Compound  Space group  Case  Method  Remark  Result  lab value
tetragonal LaYAl2  #123  -  DFT-PBEsol  doubtful  mean Fermi velocity 4.301 10⁵ m/s  -
cubic Nb4Rh4Sn3Sb  #215  -  DFT-r2SCAN  -  lattice constant a 6.168 Å; density 8.923 g/cm³; mean distance to the nearest neighbour 2.663 Å; shortest distance from Sn to its first shell of neighbours 2.680 Å; longest distance from Sn to its first shell of neighbours 2.680 Å  -
tetragonal LaRh2Si2N  #139  (100) in-plane biaxial strain of +1.5%  OFR2  -  density of states within about 0.2 eV of the Fermi level 0.383 states/eV per atom; energy relative to the unstrained cell 5.918 meV/atom; mean in-plane stress, positive in tension 4.068 GPa  -
orthorhombic RhGeO4  #65  -  MACE-MPA-0 (machine-learned potential)  without LO-TO splitting  top optical phonon 679 cm⁻¹  -
rhombohedral Na3Ag3Sb2  #166  -  rev-vdW-DF2  -  calculated smallest direct gap 0.553 eV  -
rhombohedral ZnSe  #160  -  DFT-r2SCAN  -  static permittivity 9.3  ZnSe (F-43m): static permittivity = 9.2 (300 K)
SnSi9  I-4  -  GFN1-xTB (tight binding)  -  lowest optical phonon at the zone centre (negative if imaginary) 98.92 cm⁻¹  -
triclinic Te2O3F2  #2  (001) in-plane biaxial strain of -1%  r2SCAN+D3(BJ)  -  lattice constant a 5.058 Å; lattice constant b 6.179 Å; lattice constant c 6.871 Å; density 5.718 g/cm³; mean distance to the nearest neighbour 1.919 Å; shortest distance from O to its first shell of neighbours 1.889 Å  Te2O3F2 (P-1): a = 5.153, b = 6.257, c = 6.888 Å (single crystal, single-crystal X-ray diffraction, on the paper's own axes)
trigonal LiAgAt2  #156  -  DFT-r2SCAN  -  volume 37.6 Å³ per atom  -
rhombohedral BaPdInSn  #160  -  PET-OMat-S (machine-learned potential)  -  bulk modulus 43 GPa  -
rhombohedral AlBN2  #160  (0001) in-plane biaxial strain of +2%  DFT-PBEsol  -  energy relative to the unstrained cell 11.04 meV/atom; mean in-plane stress, positive in tension 10.62 GPa  -
orthorhombic TiNbZn  #44  -  DFT-PBEsol  -  bulk modulus 143 GPa  -
tetragonal CaSc2Pd3  #123  -  DFT-r2SCAN  -  density 6.487 g/cm³; mean distance to the nearest neighbour 2.846 Å; lattice constant a 3.332 Å; lattice constant c 10.36 Å; mean distance from the Pd site to its first shell of neighbours 3.067 Å  -
tetragonal Zr5Zn  #123  -  r2SCAN+SOC  -  volume 21.8 Å³ per atom  -
M'-LuTaO4  P2/c  +1.2% biaxial strain in the (100) plane  DD-RSH-CAM  -  calculated smallest direct gap 7.330 eV  -
tetragonal AlN  #136  -  DFT (LDA)  -  volume 10.7 Å³ per atom  AlN (P63mc): volume = 10.43 Å³/atom (diffraction)